Simulation summary

compound; symmetry; case; method; result; measured
Fe8Co; I4/mmm; -; GAM; "density of states N(E) averaged over approximately EF ± 0.2 eV 0.754 states/eV per atom; spin polarization near the Fermi level -67.09 %; highest spin magnetic moment among all atomic sites 2.789 μB"; -
FeLiI₄; P2/m; spins alternating (001) planes; r2SCAN+rVV10; "ρ 4.935 g/cc; average nearest-neighbour interatomic distance 2.784 angstrom"; -
SnNi₅S₂; I4/mmm; on the lattice of Ni5GeS2; N12; density of states N(E) averaged over approximately EF ± 0.2 eV 0.578 states/eV per atom; -
Y3Si5N9O; Pbcm; -; SevenNet-0 (machine-learned potential); mean atomic volume 12.2 Å³ per atom; volume = 11.82 Å³/atom (150 K, diffraction)